First-principles data

Q: What does LDA give for Sc-doped rocksalt GaN with 16.7% of the cation sites substituted (σ = 0, single SQS configuration, Ga₄₀Sc₈N₄₈)?
A: The lattice constant a is 4.231 Å.

Task: estimate the r²SCAN+rVV10 result for nonpolar layered hexagonal Al₀.₆₇Sc₀.₃₃N in which the layers are held flat, calcium substitutes for 6.25% of the cations and 2.08% of the nitrogen sites are left empty to compensate (σ = 0, single SQS configuration, Al₂₉Sc₁₆Ca₃N₄₇) (remark: not checked against measurements).
Answer: lattice constant a 3.488 Å and lattice constant c 4.305 Å

Task: estimate the LDA result for rock-salt MgO with 1 Be for Mg in 16 formula units ((001) film at +2% biaxial strain, space group Cm, pseudocubic axes a ≤ b) (remark: not checked against measurements).
Answer: lattice constant a 4.229 Å, lattice constant b 4.229 Å, lattice constant c 4.098 Å, volume per formula unit 18.33 Å³ and largest deviation of a cell angle from 90° 0.2 degrees

Task: estimate the LDA result for Ca/Hf co-substituted wurtzite AlN with cation-site fractions of 8.33% Ca and 8.33% Hf ((0001) film, -2% biaxial strain, one Al₄₀Ca₄Hf₄N₄₈ SQS) (remark: not checked against measurements).
Answer: lattice constant a 3.122 Å and lattice constant c 5.085 Å

Task: estimate the PBEsol result for Gd-substituted polar orthorhombic Hf₀.₅Zr₀.₅O₂ with Gd on 6.25% of cation sites and 1.56% of the O sites vacant to compensate it ((001) film, 0% biaxial strain, one Hf₁₅Zr₁₅Gd₂O₆₃ SQS) (remark: not checked against measurements).
Answer: lattice constant a 5.259 Å, lattice constant b 5.053 Å and lattice constant c 5.088 Å

Q: What does r2SCAN give for YRh3C (Pm-3m)?
A: The lattice constant a is 4.151 Å.
In the lab, YRh3C (Pm-3m) shows a = 4.126 Å (powder).

Task: estimate the PBEsol result for layered hexagonal (held flat) AlN with Sc on 25% of the cation sites (clamped to the wurtzite phase's (0001) plane at +1% biaxial strain, one quasi-random Al36Sc12N48 cell) (remark: not checked against measurements).
Answer: lattice constant a 3.259 Å and lattice constant c 4.404 Å

Q: What does LDA give for Mg/Zr co-substituted wurtzite AlN with cation-site fractions of 16.7% Mg and 16.7% Zr (σ = 0, single SQS configuration, Al₃₂Mg₈Zr₈N₄₈) (remark: not checked against measurements)?
A: The lattice constant a is 3.226 Å and the lattice constant c is 4.986 Å.

Task: estimate the LDA result for a periodic anatase TiO₂/GeO₂ (001) heterostructure (alternating layers 2 and 2 cation planes thick, no external stress, P21/m structure, ideal anatase setting with a ≤ b) (remark: not checked against measurements).
Answer: lattice constant a 3.661 Å, lattice constant b 3.696 Å, lattice constant c 9.483 Å, volume per formula unit 32.07 Å³ and largest deviation of a cell angle from 90° 1.6 degrees

Q: What does r²SCAN+rVV10 give for Ba-substituted polar orthorhombic HfO₂ with Ba on 6.25% of cation sites and 3.12% of the O sites vacant to compensate it (σ = 0, single SQS configuration, Hf₃₀Ba₂O₆₂) (remark: not checked against measurements)?
A: The lattice constant a is 5.278 Å, the lattice constant b is 5.013 Å and the lattice constant c is 5.103 Å.

Q: What does r²SCAN+rVV10 give for Pca2₁ ZrO₂ with Y on 6.25% and Nb on 6.25% of the cation sites ((001) film, 0% biaxial strain, one Zr₂₈Y₂Nb₂O₆₄ SQS) (remark: not checked against measurements)?
A: The lattice constant a is 5.276 Å, the lattice constant b is 5.069 Å and the lattice constant c is 5.092 Å.

Q: What does r²SCAN+rVV10 give for layered hexagonal AlN doped with 6.25 cat% B, held flat (σ = 0, single SQS configuration, Al₄₅B₃N₄₈) (remark: not checked against measurements)?
A: The lattice constant a is 3.224 Å and the lattice constant c is 4.244 Å.